TM run on gallium orthotantalate [Pna21] finished: calculated bandgap = 3.32 eV; vs measured: GaTaO4 (P2/c): band gap = 4.61 eV (powder, diffuse reflectance)